Calculated properties

According to r2SCAN meta-GGA, ordered K2RbAu2Br0.5Cl0.5 (space group I-4m2, #119) has a volume of 31.4 Å³/atom.
At the WC level, Au3Ag2In (space group P-6m2) shows a volume of 18.0 Å³/atom.
According to DFT-LDA, KAlO2 (potassium metaaluminate) (space group P63/mmc, #194) has a volume of 10.7 Å³/atom. Measurements on KAlO2 (Pbca) find a volume of 14.35 Å³/atom (300 K, diffraction).
According to DFT-LDA, MgScNO (space group P4/mmm, #123) (at a pressure of 7.5 GPa) has a volume of 9.8 Å³/atom.